Nb1 S5 Se3 Sn2 Ti1 in Pm, #6 was studied in rev-vdW-DF2, where its cell volume per atom equals 23.0 Å³ per atom.
Ir1 Pd3 Y2 in R-3m, #166 (at 8 GPa) was studied in HISS, where its cell volume per atom equals 17.5 Å³ per atom.
As measured, F2 O1 Se1 (Pca21) has a volume of 16.44 Å³/atom (diffraction). Within LDA, F2 O1 Se1 in Pca2_1, #29 is found to have a cell volume per atom of 13.3 Å³ per atom.
Ag1 Mg6 Pt2 in P-3m1, #164 was studied in HSE12s, where its cell volume per atom equals 17.8 Å³ per atom.